Calculated properties

zirconium tungsten molybdenum sulfide (Zr2WMoS8) (space group Pm), +2% biaxial strain in the (001) plane by PBE+D3(BJ) → computed VBM–CBM gap 0.00 eV
nickel disilicide (NiSi2) (space group Fm-3m), at 3 GPa by r2SCAN → mean atomic volume 12.9 Å3/atom; vs lab value: NiSi2 (Fm-3m) at ambient pressure: volume = 13.17 Å³/atom (diffraction)